Calculated properties

Crystal & Symmetry & System & experimental value & Functional & Result \\
\hline
Cl6 Ge1 K2 Zn1 & #146 & ε_biax = +3% in the (101̄0) plane, all other strains zero & - & HSE06 & computed lowest direct bandgap 4.901 eV; elastic strain energy 3.279 meV/atom; half-trace of the in-plane stress tensor (compression negative) 0.476 GPa \\
Ba2GeO4 & I4/mmm & on the lattice of Ba2SnO4 & unstrained Ba2GeO4 (orthorhombic, Pnma): refractive index 1.83 (at 589 nm, least principal value) & G0W0+BSE & index of refraction n at a wavelength of 589 nm accounting for electron-hole attraction 2.102 \\
Au1 Ba1 Sb1 & #109 & - & - & PBEsol & computed band gap 0.00 eV \\
Heusler InLaAg₂ & - & - & volume 22.90 Å³/atom (diffraction) & r2SCAN & average volume per atom 23.3 A^3/atom \\
ordered Zr₀.₅Ti₀.₅PtSi & #115 & - & - & r2SCAN+D3(BJ) & minimum optical phonon frequency ω_min at the Γ point (imaginary modes negative) 107.1 cm^-1; average ε∞ 15.64; isotropically averaged refractive index n(λ → ∞) 3.955 \\
K2 Pd1 S2 & #36 & - & - & HSE06 & average volume per atom 25.1 A^3/atom \\
Ga2S2Te & Cc & -3% uniaxial strain along [100] & - & evGW0@PBEsol & computed lowest direct bandgap 2.900 eV \\
Cd2 S3 Se3 Zn4 & #156 & (101̄0)-plane biaxial strain: +0.5% & - & HSE06 & average volume per atom 23.4 A^3/atom \\